With PBEsol, we obtain for Pb4As2O (space group I4mm) a theoretical band gap of 0.00 eV.

Calculations on Zn2In2As2SeS (space group Pm, No. 6) with r2SCAN yield a theoretical band gap of 0.57 eV.

With HSE03, we obtain for Cs2Hg2Te3 (space group C2/m, No. 12) (+3% shear, axes [100] and [010]) a theoretical band gap of 0.70 eV.

With PBE0, we obtain for Y2SnTe4 (space group P1, No. 1) (P1-type ordering) a theoretical band gap of 1.68 eV.

Calculations on Sc5SbTe4 (space group Immm, No. 71) (lattice fixed to that of Sc5AsTe4) with r2SCAN yield a theoretical band gap of 0.00 eV.

With SOGGA11, we obtain for Pb5SnZnSe7 (space group R3m) (at 6 GPa) a theoretical band gap of 0.00 eV.

Calculations on Fe10Ga5Si (space group Immm, No. 71) with PBEsol+SOC yield a theoretical band gap of 0.00 eV.

Calculations on IrPdNi4Ge4Si2 (space group I4mm) (+2.4% biaxial strain in the (100) plane, other dimensions held) with HSE06 yield a theoretical band gap of 0.00 eV.

With HSE06+D3, we obtain for CH4N2O (space group Pnma, No. 62) (at 2 GPa) (remark: doubtful: two programs disagree under rVV10) a theoretical band gap of 6.82 eV.

With HISS, we obtain for orthorhombic SrCuO2 (-2% uniaxial deformation along [010]) (remark: doubtful) a theoretical band gap of 1.53 eV. Experimentally, SrCuO2 (Cmcm) has an optical gap of 1.42 eV (roughly, for light polarised along the Cu–O chains, at 300 K, by optical absorption and photoreflectance, on a single crystal).

Calculations on Lu2Si2O7 (lutetium disilicate) (space group C2/m, No. 12) (at 3 GPa) with MGGAC yield a theoretical band gap of 5.61 eV. As measured, Lu2Si2O7 (C2/m) at ambient pressure has an optical gap of 7.15 eV (10 K, exciton peak in synchrotron VUV luminescence excitation).

Calculations on Hf4Zr4Mo3WIr4 (space group P-43m) (+3% biaxial strain in the (001) plane) with r2SCAN+SOC yield a theoretical band gap of 0.00 eV.

Calculations on ScSe4 (space group P4/mcc, No. 124) with WC yield a theoretical band gap of 0.00 eV.

Calculations on Ge3SnS3Te (space group Amm2, No. 38) with r2SCAN yield a theoretical band gap of 0.00 eV.

With PBEsol, we obtain for ZrNi2Si2 (space group I4/mmm) (-2% biaxial strain in the (100) plane) a theoretical band gap of 0.00 eV.

With MS-PBEl, we obtain for Cd4HgO5 (space group I4/m, No. 87) a theoretical band gap of 0.00 eV.

Calculations on SnMoSe4 (space group Cm, No. 8) with HSE06 yield a theoretical band gap of 0.00 eV.

Calculations on SrCr4Se8 (space group R-3m, No. 166) (FM spin arrangement) with HSE06 yield a theoretical band gap of 0.00 eV.

Calculations on C3Cl3N3 (space group C2/c, No. 15) (at 2 GPa) with DD-r2SCANH yield a theoretical band gap of 6.76 eV.

Calculations on RbReO3Cl (space group P21/m, No. 11) with TM yield a theoretical band gap of 0.00 eV.

Calculations on Al2TeS (space group P4/mmm, No. 123) (lattice fixed to that of Ga2TeS) with HSE06 yield a theoretical band gap of 0.00 eV.

With LDA, we obtain for Si2CO6 (space group C2, No. 5) (biaxial ε∥ = +1.5%, (001) plane) a theoretical band gap of 6.03 eV.

With HSE06+D3, we obtain for In2AlTeSe2 (space group Cm, No. 8) a theoretical band gap of 1.56 eV.

With HSE03, we obtain for γ′-Ni3Al (space group Pm-3m) a theoretical band gap of 0.00 eV. In experiments on it, the band gap is 0 eV (Cu3Au type, a metal, no gap).

Calculations on Fe3Pt2Pd3 (space group P-4m2) with revTPSS yield a theoretical band gap of 0.00 eV.

Calculations on Ni3Co (space group P63/mmc, No. 194) (biaxial ε∥ = +2.4%, (0001) plane) with HISS yield a theoretical band gap of 0.00 eV.

With HSE06, we obtain for Mn3Si (trimanganese silicide) (space group Pm-3n, No. 223) (at 2 GPa) a theoretical band gap of 0.00 eV. In experiments on Mn3Si (Fm-3m) at ambient pressure, the band gap is 0 eV (a metal, no gap).

With WC, we obtain for CsRbNiCl5 (space group Imm2, No. 44) a theoretical band gap of 0.62 eV.

Calculations on K2VFCl4 (space group P4/mmm, No. 123) with HSE06 yield a theoretical band gap of 0.00 eV.

Calculations on InAl3BAs5 (space group R3m, No. 160) (+2.25% shear, axes [11-20] and [1-100]) with HSE06 yield a theoretical band gap of 0.16 eV.

Calculations on BaIn2O4 (space group P21/m, No. 11) (biaxial ε∥ = +1.6%, (100) plane) with HSE06 yield a theoretical band gap of 3.58 eV. Experimentally, unstrained BaIn2O4 (monoclinic, P21/c) has a band gap of 2.8 eV (powder, diffuse reflectance).

Calculations on Cs3SbO4 (space group Imm2) with PBEsol yield a theoretical band gap of 2.79 eV.